Relaxed structures from a DFT study of interstitial Cu in YOF (R-3m)

They can include metastable forms and reference structures, such as a clean host or a free molecule. Learned potentials proposed many of the starting structures, and made any amorphous part.

A periodic cell (CuF22O22Y22, charge +3), relaxed in DD-RSH-CAM:
67
Lattice="7.5924 -6.5752 0 -7.5924 -2.1917 6.2998 -1.8981 -7.6711 -6.2998" pbc="T T T"
F -0.028 -8.744 -5.655
F 2.01 -12.011 -5.532
Y 1.756 -9.8 -4.782
Y 3.784 -13.248 -4.55
Y -1.9 -9.885 -4.522
O 1.884 -7.634 -4.05
O -1.879 -7.697 -3.983
O 0.054 -10.906 -3.936
O 3.724 -10.519 -3.877
Cu 3.863 -8.664 -3.146
O 2.343 -9.701 -2.429
O -0.012 -13.155 -2.305
O -1.918 -9.898 -2.273
O -5.709 -9.847 -2.256
O 3.791 -6.855 -2.307
O -3.772 -6.506 -2.349
O -0.016 -6.535 -2.274
O 5.731 -9.884 -2.245
Y -3.818 -10.961 -1.755
Y -5.712 -7.658 -1.755
Y -1.891 -7.692 -1.766
Y -0.081 -11.025 -1.723
Y 0.037 -4.36 -1.717
Y 5.83 -7.675 -1.561
Y 1.788 -7.526 -1.642
Y 3.934 -11.059 -1.497
F 1.879 -11.909 -0.754
F 0.137 -8.877 -0.848
F -3.789 -8.653 -0.751
F -1.844 -12.087 -0.662
F 1.998 -5.464 -0.694
F 0.032 -2.207 -0.655
F -7.676 -8.711 -0.647
F -1.856 -5.54 -0.605
F 3.915 -8.854 -0.514
F -3.914 -10.885 0.531
F -5.68 -7.589 0.624
F -0.022 -10.917 0.742
F -1.82 -7.798 0.68
F 1.844 -7.658 0.681
F 5.756 -7.633 0.75
F 0.071 -4.395 0.725
F -2.076 -14.194 0.834
F -3.782 -4.494 0.764
Y -3.834 -8.657 1.544
Y -1.71 -12.1 1.668
Y -7.603 -8.77 1.741
Y 0.021 -8.764 1.759
Y 3.795 -8.783 1.774
Y -5.658 -5.472 1.771
Y -1.852 -5.485 1.784
Y 1.912 -5.477 1.767
O -2.127 -10.025 2.333
O 1.904 -9.854 2.295
O -7.541 -6.59 2.29
O -3.76 -6.636 2.331
O 0.019 -6.596 2.321
O 3.793 -6.594 2.298
O -1.897 -3.299 2.289
O -0.016 -8.806 3.973
O -5.672 -5.49 3.988
O -1.885 -5.486 4.025
Y -3.762 -6.588 4.544
Y -0.003 -6.592 4.549
Y -5.68 -3.29 4.537
F -1.922 -7.715 5.582
F -3.853 -4.447 5.554
